Calculated properties

1. monoclinic AuSn4P2 (C2/m, no. 12): WC average DOS within approximately ±0.2 eV of the Fermi level 0.318 states/eV per atom
2. hexagonal boron tribromide (P63/m, no. 176), pressure: 8 GPa: TM theoretical VBM–CBM gap 3.05 eV
3. tetragonal Ti4ZnRh (P4/nmm, no. 129), pressure: 4 GPa: DFT (PBEsol) average DOS within approximately ±0.4 eV of the Fermi level 0.713 states/eV per atom
4. Mg2MnBr6 (R-3): PBEsol+SOC net magnetic moment μ 0.56 μB per atom
5. rhombohedral Ir3AlB (R-3m, no. 166): MACE-MPA-0 (machine-learned potential) atomic volume 13.9 Å³/atom
6. Sc4FeIr (P4/mmm): BEEF-vdW atomic volume 19.6 Å³/atom
7. Sr2CoWO6 (Fm-3m): r2SCAN meta-GGA ρ_calc 6.906 g cm⁻³, nearest-neighbor distance averaged over all atoms 2.109 Å, cell parameter a 7.907 Å, mean Sr-site bond distance (CN = 12) 2.796 Å
8. Sn5S2SeTe2 (R-3m), at 4 GPa: r2SCAN meta-GGA relative volume change -6.600 %
9. tetragonal UCu2Si2 (P4/nmm, no. 129), under biaxial strain of +2% in the (100) plane: DFT (PBEsol) unit cell dimension c 9.714 Å, ρ_calc 9.034 g cm⁻³, nearest-neighbor distance averaged over all atoms 2.468 Å, minimum first-shell coordination distance d_min of U 3.033 Å, maximum distance from U to its first-shell neighbors 3.208 Å, strain perpendicular to the (100) plane -2.061 %
10. rhombohedral Ga4AlAsN6 (R3, no. 146): r2SCAN+rVV10 harmonic mean of the directional hole effective masses 1.413 m₀
11. monoclinic bismuth selenoiodide (P21/m, no. 11), (100) biaxial strain, ε∥ = +1%, ε⊥ = 0: HSE06+D3(BJ) theoretical VBM–CBM gap 1.87 eV; vs experimental value: unstrained BiSeI (Pnma): band gap = 1.29 eV (powder, diffuse reflectance)
12. monoclinic TaAsP (P2/c, no. 13), -1.6% [010] uniaxial strain: r2SCAN meta-GGA cell parameter a 7.681 Å, b 6.618 Å, unit cell dimension c 9.131 Å, ρ_calc 9.430 g cm⁻³, nearest-neighbor distance averaged over all atoms 2.513 Å, minimum first-shell coordination distance d_min of P 2.248 Å